Simulation summary

Within vdW-DF-cx, YSeCl in Pmmn is found to have a volume of 28 Å³/atom.

Cd1 Na2 S4 Si1 in I-4, tetragonal was studied in r2SCAN, where its volume equals 24 Å³/atom.

Within LDA, Al1 H1 Se1 in P3m1, trigonal is found to have a volume of 20 Å³/atom.

Within HSE06, Cu1 Sc1 Sn1 in P6$_3$mc, hexagonal is found to have a volume of 19 Å³/atom.

Within r2SCAN, C14 YMg2 in P63/mmc is found to have a volume of 26 Å³/atom. Experiment gives YMg2 (P63/mmc) a volume of 25.65 Å³/atom (diffraction).

Pd1 S3 Se1 Zr2 in Pm, monoclinic was studied in r2SCAN, where its volume equals 22 Å³/atom.

molybdenum monocarbide in I4$_1$md, tetragonal was studied in r2SCAN, where its volume equals 10 Å³/atom.

rock-salt yttrium monoarsenide in Fm-3m, cubic was studied in r²SCAN+rVV10, where its volume equals 24 Å³/atom. As measured, it has a volume of 24.21 Å³/atom (diffraction).

Within r2SCAN, TlYO2 in R-3m is found to have a volume of 17 Å³/atom.

Within PBEsol, lithium hydrogen phosphate in Pmn2$_1$, orthorhombic is found to have a volume of 10 Å³/atom.

Cu3 La3 Sb4 in I-43d, cubic was studied in r2SCAN, where its volume equals 24 Å³/atom.

C15 CeNi$_2$ was studied in r2SCAN, where its volume equals 15 Å³/atom. Experimentally, CeNi2 (Fd-3m) has a volume of 15.71 Å³/atom (diffraction).

Cu3 Na1 Te2 in C2/m, monoclinic was studied in r2SCAN, where its volume equals 22 Å³/atom.

ScAl3N4 in Pmn21 was studied in r2SCAN, where its volume equals 11 Å³/atom.

Ba1 Bi2 Pd2 in P4/nmm, tetragonal was studied in r²SCAN+rVV10, where its volume equals 26 Å³/atom.

alpha-Hg2MoO4 in C2/c was studied in r²SCAN+rVV10, where its volume equals 16 Å³/atom.

Within r²SCAN+rVV10, K2HfSe3 in P-31m is found to have a volume of 28 Å³/atom.

trimagnesium diphosphide in P-3m1, trigonal was studied in HSE06, where its volume equals 19 Å³/atom. Experimentally, Mg3P2 (Pn-3m) has a volume of 20.75 Å³/atom (diffraction).

As1 Sr1 in P-62m, hexagonal was studied in r²SCAN+rVV10, where its volume equals 31 Å³/atom.

Within r²SCAN+rVV10, aluminum triiodide in P2$_1$/c, monoclinic is found to have a volume of 41 Å³/atom. As measured, it has a volume of 41.17 Å³/atom (diffraction).

P1 Rh1 Ta1 in Pnma, orthorhombic was studied in r2SCAN, where its volume equals 14 Å³/atom.

Within r2SCAN, La1 O1 P1 Zn1 in P4/nmm, tetragonal is found to have a volume of 18 Å³/atom.

Within r²SCAN+rVV10, Cs1 S4 W2 in P-1, triclinic (NSP calculation) is found to have a volume of 23 Å³/atom.

Within r2SCAN, Bi1 Rh1 Y1 in F-43m, cubic is found to have a volume of 24 Å³/atom.